{"compound": "chalcopyrite-type CuPN₂", "method": "WC", "calculated largest Eg near the Fermi energy [eV]": 1.847, "calculated gap between the highest occupied and lowest unoccupied levels [eV]": 1.847}
{"compound": "rhombohedral Hg₃Cd₄Te₇", "space_group": "R3m, no. 160", "system": "Mg incorporated on the Cd sublattice (site 3 of 4), sublattice concentration 1/12", "method": "HISS", "calculated largest Eg near the Fermi energy [eV]": 0.936, "calculated gap between the highest occupied and lowest unoccupied levels [eV]": 0.936}
{"compound": "cubic NaO₃Cl", "system": "Li incorporated on the Na sublattice, sublattice concentration 1/8", "method": "HSE06 hybrid DFT", "calculated largest Eg near the Fermi energy [eV]": 7.471, "calculated gap between the highest occupied and lowest unoccupied levels [eV]": 7.471}
{"compound": "monoclinic CaSr₂BaSe₄", "space_group": "P2/m, no. 10", "method": "HSE06 hybrid DFT", "calculated largest Eg near the Fermi energy [eV]": 2.942, "calculated gap between the highest occupied and lowest unoccupied levels [eV]": 2.942}
{"compound": "rhombohedral Sb₂Se₂Te", "space_group": "R3̄m, no. 166", "method": "optB88-vdW", "calculated largest Eg near the Fermi energy [eV]": 0.398, "calculated gap between the highest occupied and lowest unoccupied levels [eV]": 0.398}
{"compound": "monoclinic Sc₂C₃N₆", "space_group": "C2/m, no. 12", "system": "neutral Sc vacancy defect, cell size N_atoms = 33", "method": "DD-r2SCANH", "calculated largest Eg near the Fermi energy [eV]": 1.705, "calculated gap between the highest occupied and lowest unoccupied levels [eV]": 0.846, "net spin magnetisation per cell [μ_B]": 3, "max. atomic spin moment ms [μ_B]": 0.270}
{"compound": "monoclinic Al₂GaN₃", "space_group": "C2/m, no. 12", "method": "PBE0", "calculated largest Eg near the Fermi energy [eV]": 5.047, "calculated gap between the highest occupied and lowest unoccupied levels [eV]": 5.047, "experiment": "Al2GaN3 (alloy, P63mc): band gap 4.87 eV (film, optical transmittance and reflectance)"}
{"compound": "orthorhombic AlGa₂InAs₄", "space_group": "Amm2, no. 38", "system": "Be incorporated on the Al sublattice, sublattice concentration 1/4", "method": "GGA-PBEsol", "calculated largest Eg near the Fermi energy [eV]": 0.434, "calculated gap between the highest occupied and lowest unoccupied levels [eV]": 0.000}
{"compound": "triclinic ordered Si₀.₅Ge₀.₅", "space_group": "P1̄, no. 2", "system": "neutral Li in an interstitial position, cell size N_atoms = 32", "method": "GGA-PBEsol", "calculated largest Eg near the Fermi energy [eV]": 0.400, "calculated gap between the highest occupied and lowest unoccupied levels [eV]": 0.000, "experiment": "Si0.5Ge0.5 (alloy, amorphous): optical gap 1.43 eV (film, hydrogenated a-Si,Ge:H, about 50 at.% Ge, magnetron sputtered, Tauc plot)"}
{"compound": "monoclinic AlScLu₂O₆", "space_group": "C2/m, no. 12", "method": "HSE06 hybrid DFT", "calculated largest Eg near the Fermi energy [eV]": 5.556, "calculated gap between the highest occupied and lowest unoccupied levels [eV]": 5.556}
{"compound": "breyite (CaSiO₃)", "system": "Pd incorporated on the Si sublattice (site 2 of 3), sublattice concentration 1/6", "method": "r2SCAN meta-GGA", "remark": "doubtful", "calculated largest Eg near the Fermi energy [eV]": 2.059}
{"compound": "Cs2BaI4", "space_group": "C2/m", "system": "neutral Cs vacancy, 28-atom cell", "method": "GGA-PBEsol", "calculated largest Eg near the Fermi energy [eV]": 3.290, "calculated gap between the highest occupied and lowest unoccupied levels [eV]": 0.000}
{"compound": "SnGeS3", "space_group": "P21/c", "method": "rVV10", "calculated largest Eg near the Fermi energy [eV]": 1.175, "calculated gap between the highest occupied and lowest unoccupied levels [eV]": 1.175, "experiment": "band gap 2.23 eV"}
{"compound": "monoclinic Al₅InP₄As₂", "space_group": "Pm, no. 6", "method": "r2SCAN meta-GGA", "calculated largest Eg near the Fermi energy [eV]": 1.752, "calculated gap between the highest occupied and lowest unoccupied levels [eV]": 1.752}
{"compound": "CoSb2-type IrN₂", "system": "Lu incorporated on the Ir sublattice, sublattice concentration 1/12", "method": "HSE06 hybrid DFT", "calculated largest Eg near the Fermi energy [eV]": 0.447, "calculated gap between the highest occupied and lowest unoccupied levels [eV]": 0.447}
{"compound": "wurtz-stannite CdAg₂SiS₄", "system": "Cr incorporated on the Cd sublattice, sublattice concentration 1/4", "method": "HSE06 hybrid DFT", "calculated largest Eg near the Fermi energy [eV]": 2.004, "calculated gap between the highest occupied and lowest unoccupied levels [eV]": 2.004, "net spin magnetisation per cell [μ_B]": 4, "max. atomic spin moment ms [μ_B]": 3.540, "experiment": "undoped CdAg2SiS4 (Pmn21): band gap 2.56 eV (powder, diffuse reflectance)"}
{"compound": "Zn2Mo3O8", "space_group": "P63mc", "system": "Mn substituting for Zn (6-fold site), 1 in 4", "method": "r2SCAN0", "remark": "doubtful: this method may have relaxed the cell to another structure than the given one", "calculated largest Eg near the Fermi energy [eV]": 2.586, "calculated gap between the highest occupied and lowest unoccupied levels [eV]": 2.586, "experiment": "undoped Zn2Mo3O8 (polar hexagonal A2Mo3O8 (kamiokite type), P63mc): band gap 1.75 eV (single crystal, optical transmittance)"}
{"compound": "TiZr₂Se₆", "system": "neutral Se vacancy defect in a sheet, cell size N_atoms = 36", "method": "HSE06 hybrid DFT", "calculated largest Eg near the Fermi energy [eV]": 1.131, "calculated gap between the highest occupied and lowest unoccupied levels [eV]": 0.000}
{"compound": "trigonal AlGa₇Te₃Se₅", "space_group": "P3m1, no. 156", "system": "Cl incorporated on the Se sublattice (site 2 of 5), sublattice concentration 1/15", "method": "HSE06+D3(BJ)", "remark": "doubtful", "calculated largest Eg near the Fermi energy [eV]": 0.682, "net spin magnetisation per cell [μ_B]": 1}
{"compound": "rhombohedral NiSr₄O₆", "space_group": "R3̄c, no. 167", "method": "r2SCANh", "remark": "doubtful", "calculated largest Eg near the Fermi energy [eV]": 2.530}
{"compound": "Ga2Al2AsSb3", "space_group": "Cm", "system": "neutral As-on-Sb antisite (site 5 of 6), 48-atom cell", "method": "HSE06 hybrid DFT", "calculated largest Eg near the Fermi energy [eV]": 0.229, "calculated gap between the highest occupied and lowest unoccupied levels [eV]": 0.229}
{"compound": "triclinic HgCd₅MgTe₇", "space_group": "P1, no. 1", "system": "neutral Mg antisite on the Cd site (site 2 of 5), cell size N_atoms = 28", "method": "r2SCAN meta-GGA", "calculated largest Eg near the Fermi energy [eV]": 1.187, "calculated gap between the highest occupied and lowest unoccupied levels [eV]": 1.187}
{"compound": "monoclinic Be₂RbF₅", "space_group": "C2, no. 5", "system": "neutral Be vacancy defect, cell size N_atoms = 32", "method": "HISS", "calculated largest Eg near the Fermi energy [eV]": 6.394, "calculated gap between the highest occupied and lowest unoccupied levels [eV]": 6.394}
{"compound": "trigonal Sn₃ZrS₈", "space_group": "P3m1, no. 156", "system": "Pb incorporated on the Sn sublattice (site 3 of 3), 11.1% Pb doping", "method": "HSE06+D3", "calculated largest Eg near the Fermi energy [eV]": 1.623, "calculated gap between the highest occupied and lowest unoccupied levels [eV]": 1.623}
{"compound": "rhombohedral Ag₃NO₃Se", "space_group": "R3c, no. 161", "system": "P incorporated on the Se sublattice, sublattice concentration 1/4", "method": "r2SCAN meta-GGA", "calculated largest Eg near the Fermi energy [eV]": 0.903, "calculated gap between the highest occupied and lowest unoccupied levels [eV]": 0.000}
{"compound": "rhombohedral Cd₃Mg₂S₄Te", "space_group": "R3m, no. 160", "system": "neutral Mg vacancy defect (next to 1 S and 3 Te), cell size N_atoms = 40", "method": "GGA-PBEsol", "remark": "doubtful", "calculated largest Eg near the Fermi energy [eV]": 0.499}
{"compound": "trigonal TlYGeBr₆", "space_group": "P312, no. 149", "system": "neutral Br vacancy defect, cell size N_atoms = 27", "method": "HISS", "remark": "doubtful", "calculated largest Eg near the Fermi energy [eV]": 2.014}
{"compound": "triclinic NbBiO₄", "space_group": "P1̄, no. 2", "system": "Sr incorporated on the Bi sublattice (6-fold site), sublattice concentration 1/4", "method": "RS-DDH", "calculated largest Eg near the Fermi energy [eV]": 2.311, "calculated gap between the highest occupied and lowest unoccupied levels [eV]": 1.123, "net spin magnetisation per cell [μ_B]": 1, "max. atomic spin moment ms [μ_B]": 0.193, "experiment": "undoped NbBiO4 (P-1): band gap 3.36 eV (powder, diffuse reflectance)"}
{"compound": "SrNb2O6", "space_group": "P21/c", "system": "Se substituting for O (site 5 of 6), 1 in 24", "method": "HSE06 hybrid DFT", "calculated largest Eg near the Fermi energy [eV]": 2.670, "calculated gap between the highest occupied and lowest unoccupied levels [eV]": 2.670, "experiment": "undoped SrNb2O6 (P21/c): band gap 4.18 eV (powder, UV-vis diffuse reflectance absorption edge)"}
{"compound": "triclinic HPb₂PF₁₀", "space_group": "P1̄, no. 2", "system": "O incorporated on the F sublattice (site 3 of 5), 10% O doping", "method": "HSE06 hybrid DFT", "calculated largest Eg near the Fermi energy [eV]": 3.596, "calculated gap between the highest occupied and lowest unoccupied levels [eV]": 0.000}
{"compound": "triclinic In₇P₆As", "space_group": "P1, no. 1", "system": "neutral As antisite on the P site (site 1 of 6), cell size N_atoms = 28", "method": "r2SCAN meta-GGA", "calculated largest Eg near the Fermi energy [eV]": 0.913, "calculated gap between the highest occupied and lowest unoccupied levels [eV]": 0.913}
{"compound": "α-SrSiO3", "space_group": "C2/c", "system": "Mn substituting for Si (site 2 of 2), 1 in 6", "method": "GGA-PBEsol", "remark": "doubtful", "calculated largest Eg near the Fermi energy [eV]": 0.667}